r2SCAN meta-GGA gives ZrSr₂O₄ (Pbca) a volume of 15.4 Å³/atom.
r2SCAN+rVV10 gives BaBeB2O5 (C2) a volume of 11.6 Å³/atom.
r2SCAN meta-GGA predicts that InAu₅La (I-4m2) has a volume of 20.6 Å³/atom.
r2SCAN meta-GGA predicts that FeGeSe₂ (Pc) has a largest atomic moment of 3.10 μB, a magnetisation of 0.00 T and a lead of parallel spins over the best other order of -279 meV per magnetic atom.
GGA-PBE gives InSb₂Te (R-3m) a density of 6.69 g/cm³, an energy above competing phases of 222 meV/atom, a cohesive energy of 2.48 eV/atom and a states at Fermi level of 0.59 per eV per atom.
r2SCAN+rVV10 gives TlSnF3 (P4/nmm) a net magnetic moment of 0.00 μB/atom.
r2SCAN+rVV10 predicts that KNaNiP (P21/m) has a density of 2.30 g/cm³, a cohesive energy of 3.00 eV/atom and a states at Fermi level of 0.157 per eV per atom.
r2SCAN meta-GGA predicts that Zr₂ScTe (I-4) has a spin polarisation of the current, negative for the minority spin of 0.0 %, a lowest plasma frequency of any direction of 1.24 eV, a highest plasma frequency of any direction of 1.63 eV, a resistivity times mean free path of 45.2 10⁻¹⁶ Ω m², a resistivity times mean free path, along the best axis of 33.3 10⁻¹⁶ Ω m² and a resistivity times mean free path, along the worst axis of 54.9 10⁻¹⁶ Ω m².
an independent-particle absorption spectrum (r2SCAN, shifted to HSE06's gap) gives Mg₆Ca₂SrN₆ (P-3m1) a birefringence at 589 nm of 0.097, a refractive index at 589 nm of 2.33 and a calculated height of the onset of absorption above the band gap of 0.05 eV.
HSE06 hybrid DFT predicts that Ba₃SiO (P6₃/mmc) has a calculated least direct gap of 0.51 eV and a density of 5.00 g/cm³.
isotropic Eliashberg theory in PBEsol predicts that BaNi2Si (Pmmn) has a superconducting temperature by isotropic Eliashberg theory of 0.0 K.
a learned potential, quasi-harmonic to first order, on a structure that the potential relaxed and DFT didn't gives NiTiGe (Pnma) a thermal expansion along c at 300 K by a learned potential of 8.1 10⁻⁶/K.
r2SCAN meta-GGA predicts that zincblende CaO has a net magnetic moment of 0.00 μB/atom.
r2SCAN+rVV10 predicts that BiPoI (P3m1) has a calculated band gap of 0.97 eV.
HSE06 hybrid DFT gives SnGeSe2 (Pmc21) a calculated band gap of 1.14 eV.
r2SCAN meta-GGA gives LuRb₃F₆ (C2/c) (remark: without LO-TO splitting) a highest zone-center phonon frequency of 484 cm-1.
r2SCAN+rVV10 gives rocksalt PbPo a bulk modulus of 42 GPa.
r2SCAN+rVV10 gives HfRb₂I₆ (P2₁/c) a formation energy of -1.39 eV/atom.
PBEsol, harmonic predicts that In₂BaTe₄ (I422) (element: Ba) has a frequency of the lowest optical phonon at the zone's centre by PBEsol (negative if imaginary) of 29 cm⁻¹, a highest phonon at Γ without the LO shift by PBEsol of 188 cm⁻¹, a lowest phonon among the waves that double the cell (negative if imaginary) by PBEsol of 26 cm⁻¹, a most imaginary phonon (negative, or 0 if there is none) by PBEsol of 0 cm⁻¹, a top of the phonon spectrum by PBEsol of 189 cm⁻¹ and a mean phonon frequency by PBEsol of 93 cm⁻¹.
r2SCAN meta-GGA predicts that In₂MoTi₂Li (P4/mmm) has a density of 6.68 g/cm³, an energy above competing phases of 35 meV/atom, a cohesive energy of 3.85 eV/atom and a states at Fermi level of 0.58 per eV per atom.
Boltzmann equation in PET-OMat, on a structure that the potential relaxed and DFT didn't gives LuSmS₂F₂ (R-3m) (temperature: 300) a share of the lattice thermal conductivity that is tunnelling between modes at 300 K by the Boltzmann equation in a learned potential of 4 %, a share of the heat-carrying phonons' scattering that is by four-phonon collisions at 300 K by the Boltzmann equation in a learned potential of 8 % and a free path beyond which half of the heat is carried at 300 K by the Boltzmann equation in a learned potential of 43.7 nm.
r2SCAN+rVV10 predicts that zincblende ZnSe has a volume of 22.5 Å³/atom. Measurements on it find a volume of 22.76 Å³/atom (diffraction).
PET-MAD, anharmonic (SCPH), static frequency at 300 K, on a structure that the potential relaxed and DFT didn't gives LaLiTe₂ (R-3m) (temperature: 300) a static frequency of the lowest optical mode at Γ at 300 K by SCPH in a learned potential of 83 cm⁻¹.
r2SCAN+rVV10 gives CaK₂SiTe₄ (I-42m) a formation energy of -1.04 eV/atom.
Boltzmann equation in PET-MAD, on a structure that the potential relaxed and DFT didn't predicts that GaNaGeP₂ (R3m) (temperature: 300) has a share of the lattice thermal conductivity that is tunnelling between modes at 300 K by the Boltzmann equation in a learned potential of 2 %, a share of the heat-carrying phonons' scattering that is by four-phonon collisions at 300 K by the Boltzmann equation in a learned potential of 15 % and a free path beyond which half of the heat is carried at 300 K by the Boltzmann equation in a learned potential of 23.6 nm.
GGA-PBEsol predicts that NaZnGe (P4/nmm) has a net magnetic moment of 0.00 μB/atom.
r2SCAN meta-GGA gives KCuTiS3 (Pnma) a net magnetic moment of 0.00 μB/atom.
r2SCAN, from the Fermi surface gives perovskite MoSrO₃ (Pm-3m) a mean plasma frequency of 3.32 eV.
r2SCAN+rVV10 gives beta-NaFeO2-type InLiSe₂ a net magnetic moment of 0.00 μB/atom.
r2SCAN+rVV10 with independent particles and HSE06's gap, at long wavelengths gives chalcopyrite CdGeP₂ a long-wave birefringence by independent particles of 0.005 and a long-wave refractive index by independent particles of 3.18. Measurements on it find a size of the birefringence of 0.0135 (at 2100 nm, optically positive, prism) and a refractive index of 3.15 (chalcopyrite, at 10600 nm).
r2SCAN meta-GGA predicts that Sc₂B₂S (R-3m) has a resistivity at 300 K of a square wire 8 nm wide in r2SCAN of 37.4 μΩ cm.
r2SCAN meta-GGA predicts that Mn₃W₃C (P4/mmm) has a root-mean-square Fermi velocity of 3.41 10⁵ m/s and an excess of the majority spin's squared plasma frequency over the minority's of -2.4 eV².